Calculated properties

At the DFT (r2SCAN) level, MoSi2-type ZnTi2 in #139 shows a shear modulus μ of 60 GPa and a tensile modulus of 154 GPa.

According to DFT (r2SCAN), the (10-10) surface of Ir2In3 in P-3m1 has a surface formation energy of 1.21 J/m2.

At the DFT (r2SCAN) level, Ti16CoC8As7 in Amm2 shows a cell volume per atom of 13.2 A^3/atom.

According to an independent-particle absorption spectrum (r2SCAN+D4, shifted to HSE06's gap), TiGe16Si15S48 in #1 (gap: HSE06, wavelength: 589, thickness: 500) has a calculated absorption onset offset E_onset − Eg of 0.30 eV, a refractive index n (λ = 589 nm) of 2.63 and an optical birefringence at 589 nm of 0.206.

At the DFT (r2SCAN) level, LiPd7 in Fm-3m shows a shear modulus μ of 58 GPa and a tensile modulus of 156 GPa.

According to the study of doping limits (r2SCAN, against HSE06's band edges), SmScO3 in Pnma has an n-type doping limit below the conduction band minimum of 0.633 eV and an EF − EV at the p-type doping limit of 0.69 eV.

At the r2SCAN, against HSE06's band edges level, tellurium-site antimony in ZnCu2SiTe2Se2 in #5 shows a min(ET − EV, EC − ET) for the deepest defect level of 0.23 eV and an EA − EV of the dopant of 0.23 eV.

When NbLaO4 (C2/c) is measured, the optical gap is 4.35 eV (from a fit that allows for excitons, at an unstated temperature, by diffuse reflectance, on a powder). At the hybrid DFT (HSE06) level, tetragonal NbLaO4 shows a calculated VBM–CBM gap of 5.87 eV.

At the DFT (r2SCAN) level, a (112) slab of NbTiBi2NdO9 in #4 shows a surface formation energy of 0.97 J/m2.

According to DFT (r2SCAN), Lu31SbO32(O2)16 in Cm has a magnetic moment per atom of 0.00 μB/atom.

According to DFT (r2SCAN), interstitial F in Hf4CN3 in R-3m has an Eb of one added F atom of 0.31 eV, a change in cell volume induced by one extra fluorine atom of 11.6 Å3 and a net spin moment change of the simulation cell after inserting one fluorine atom of 0.00 μB.

According to derived from HSE06, and from the study of doping limits (r2SCAN+rVV10, against HSE06's band edges), BeCu2SiTe4 in #82 has an energy difference between the n-type and p-type doping limits of 0.73 eV.

According to hybrid DFT (HSE06), ZrBaTe3 in #62 has a calculated VBM–CBM gap of 0.31 eV.

At the the study of adsorption in HSE06 (starting from r2SCAN's structures) level, a (110) slab of Nb5As4 in #87 shows a HSE06 adsorption energy of H of 0.08 eV, a HSE06 adsorption energy of S of -1.01 eV and an E_ads(H) − E_ads(S) (HSE06) of 1.09 eV.

According to DFT (r2SCAN), ordered Hf1.5Ti0.5N in #12 has a magnetic moment per atom of 0.00 μB/atom.

In experiments on ZnCu2GeSe4 (I-42m), the density is 5.54 g/cm³ (tetragonal stannite, calculated from X-ray cell). At the DFT (r2SCAN) level, stannite-type ZnCu2GeSe4 shows a ρ of 5.54 g/cc, an energy relative to competing phases of 8 meV per atom and an atomization energy per atom of 3.34 eV per atom.